DFT results

[r²SCAN+D3(BJ)-ATM] KCaAt3 (P63/mmc): volume = 47.8 Å³/atom
[DFT (PBEsol)] Hf2TiCN (R3m): volume = 13.2 Å³/atom
[DFT (PBEsol)] InHg2CuTeS3 (P1): volume = 25.0 Å³/atom
[SCAN+rVV10] LaBrI2 (P2_1/m): volume = 36.3 Å³/atom
[HSEsol] LaGa6 (P4/mmm): volume = 19.8 Å³/atom
[TM] HfVTi2N4 (Cmmm): volume = 9.8 Å³/atom
[HSE06+D3] AsAt3 (R-3): volume = 42.8 Å³/atom
[DFT (PBEsol)] β-Si3N4 (P63/m), +0.5% biaxial strain in the (0001) plane: volume = 10.5 Å³/atom; vs measured: unstrained Si3N4 (P63/m): volume 10.42 Å³/atom (diffraction)
[DFT (LDA)] ordered Cd0.8Hg0.2S0.2Te0.8 (R3m): volume = 31.7 Å³/atom
[WC] SrRhIrGe2 (I-4m2): volume = 18.8 Å³/atom
[hybrid DFT (HSE06)] CaO2 (Cmcm): volume = 14.2 Å³/atom
[DFT (LDA)] Rh3Hf2Y (P4/mmm): volume = 17.4 Å³/atom
[DFT (r2SCAN)] CsPSSe2 (Immm), -1.6% uniaxial strain along [100]: volume = 33.7 Å³/atom
[N12] TiCuB (Cmcm), -2.25% biaxial strain in the (001) plane: volume = 10.4 Å³/atom
[SevenNet-0 (machine-learned potential)] In2Ir (I4/mcm): volume = 21.0 Å³/atom
[DFT (r2SCAN)] Zr3NiO (Cmcm): volume = 16.0 Å³/atom
[DFT (r2SCAN)] Zr2MnTi3Nb3Au3 (Cmm2): volume = 17.9 Å³/atom
[DFT (r2SCAN)] OsSi4P4 (P1): volume = 16.9 Å³/atom
[DFT (PBEsol)] ordered Mg0.2Zn0.2Cd0.6Te (P1): volume = 32.6 Å³/atom
[MACE-MPA-0 (machine-learned potential)] MgSr4O5 (I4/mmm): volume = 16.4 Å³/atom
[DFT (r2SCAN)] Ti2AlC (R-3m), -1.5% biaxial strain in the (11-20) plane: volume = 13.6 Å³/atom
[DFT (PBEsol)] AuCl (I41/amd): volume = 24.6 Å³/atom
[DFT (r2SCAN)] TaCuIr2 (Fm-3m): volume = 14.5 Å³/atom
[PET-OMat-S (machine-learned potential)] Ca2Cu2AsSb (Amm2): volume = 22.0 Å³/atom
[MACE-MPA-0 (machine-learned potential)] YZrAl (P4/nmm): volume = 24.7 Å³/atom
[DFT (PBEsol)] SiO2 (I-42d): volume = 15.2 Å³/atom; vs measured: SiO2 (P3221): volume 12.54 Å³/atom (diffraction)
[vdW-DF3-opt1] AgCaSI (R-3m): volume = 26.6 Å³/atom
[PET-MAD-S 1.6 (machine-learned potential)] ordered CaGe0.5Si0.5 (Amm2): volume = 24.3 Å³/atom
[rSCAN] Cu5IrTi2 (C222): volume = 13.0 Å³/atom
[HSE12] SnIn4 (C2/m): volume = 26.7 Å³/atom
[MS0] Ba2Au3Ga (Pmm2): volume = 27.9 Å³/atom
[DFT (LDA)] Mg4GeSe5 (I4/m), +1% biaxial strain in the (001) plane: volume = 20.4 Å³/atom